Calculated properties

Q: What does PET-OMAD-S (machine-learned potential) give for Ti8GaC4 (I4/m) (remark: without LO-TO splitting)?
A: The ω_max(Γ) is 684 1/cm.

Task: estimate the DFT (r2SCAN) result for HfOS (P213) (+3% uniaxial strain along [001], other dimensions held) (remark: without LO-TO splitting).
Answer: ω_max(Γ) 581 1/cm

Q: What does PET-OMat-S (machine-learned potential) give for PbHg4S5 (I4/mmm) (remark: without LO-TO splitting)?
A: The ω_max(Γ) is 236 1/cm.

Q: What does SevenNet-l3i5 (machine-learned potential) give for Ca2LuPt7P3 (I-4m2) (remark: without LO-TO splitting)?
A: The ω_max(Γ) is 368 1/cm.

Task: estimate the DFT-PBEsol result for Ti6CoZn (I4/mmm) (remark: without LO-TO splitting).
Answer: ω_max(Γ) 290 1/cm

Task: estimate the PET-OMat-S (machine-learned potential) result for Sn2Cd6Se6TeS (Imm2) (remark: without LO-TO splitting).
Answer: ω_max(Γ) 173 1/cm

Q: What does MACE-MPA-0 (machine-learned potential) give for Zr4CN (Cmmm) (remark: without LO-TO splitting)?
A: The ω_max(Γ) is 460 1/cm.

Task: estimate the PET-OMat-S (machine-learned potential) result for PbMn2STe2 (Imm2) (remark: not the ground state; without LO-TO splitting).
Answer: ω_max(Γ) 247 1/cm

Task: estimate the hybrid DFT (HSE06) result for InPb2 (I4/mmm) (remark: without LO-TO splitting).
Answer: ω_max(Γ) 88 1/cm

Q: What does DFT (LDA) give for Fe4CoPd2Ni (I4/mmm) (remark: without LO-TO splitting)?
A: The ω_max(Γ) is 315 1/cm.

Q: What does DFT-PBEsol give for LiCo3C (Pm-3m) (remark: without LO-TO splitting)?
A: The ω_max(Γ) is 685 1/cm.

Q: What does DFT-PBEsol give for Pd2Cu13 (P-1) (remark: without LO-TO splitting)?
A: The ω_max(Γ) is 248 1/cm.

Task: estimate the PET-MAD-S 1.6+D3(BJ) (machine-learned potential) result for C8H7NO2 (P21) (at 0.5 gigapascals) (remark: without LO-TO splitting).
Answer: ω_max(Γ) 3389 1/cm

Task: estimate the PET-MAD-S 1.6 (machine-learned potential) result for InGaAlN3 (I4mm) (remark: without LO-TO splitting).
Answer: ω_max(Γ) 698 1/cm

Task: estimate the DFT-PBEsol result for Fe4Al3Ge (P4/mmm) (remark: without LO-TO splitting).
Answer: ω_max(Γ) 355 1/cm

Q: What does DFT-PBEsol give for GaAl5As6 (Pmm2) (remark: without LO-TO splitting)?
A: The ω_max(Γ) is 378 1/cm.

Q: What does MACE-MPA-0 (machine-learned potential) give for Y6IrS12 (R-3) (remark: without LO-TO splitting)?
A: The ω_max(Γ) is 307 1/cm.

Q: What does DFT-PBEsol give for Mg3CdF8 (Cmmm) (biaxial ε∥ = -1.5%, (100) plane) (remark: without LO-TO splitting)?
A: The ω_max(Γ) is 541 1/cm.

Q: What does rVV10 give for CClN (Pmmn) (remark: without LO-TO splitting)?
A: The ω_max(Γ) is 2218 1/cm.
Measurements on CClN (Pmmn) find a highest zone-centre phonon of 2210 cm⁻¹ (polycrystal, 78 K, Raman).

Task: estimate the MACE-MPA-0 (machine-learned potential) result for Ca2NiCu3Ga4 (P-4m2) (remark: without LO-TO splitting).
Answer: ω_max(Γ) 203 1/cm

Q: What does DFT (r2SCAN) give for Ga4AlInN6 (Cmmm) (-0.8% [001] uniaxial strain) (remark: without LO-TO splitting)?
A: The ω_max(Γ) is 726 1/cm.

Q: What does SevenNet-0 (machine-learned potential) give for ScFeSb (P63mc) (remark: doubtful: it relaxed to a cell whose proportions differ from the given one's by over 8%; without LO-TO splitting)?
A: The ω_max(Γ) is 185 1/cm.

Task: estimate the DFT-PBEsol result for Cr7Sn (I4/mmm) (remark: doubtful; without LO-TO splitting).
Answer: ω_max(Γ) 314 1/cm

Task: estimate the MACE-MPA-0 (machine-learned potential) result for layered LiCrO2 (R-3m) (+0.8% uniaxial strain along [0001]) (remark: not the ground state; without LO-TO splitting).
Answer: ω_max(Γ) 510 1/cm
In experiments on unstrained LiCrO2 (R-3m), the highest zone-centre phonon is 589 cm⁻¹ (powder, Raman scattering at ambient conditions).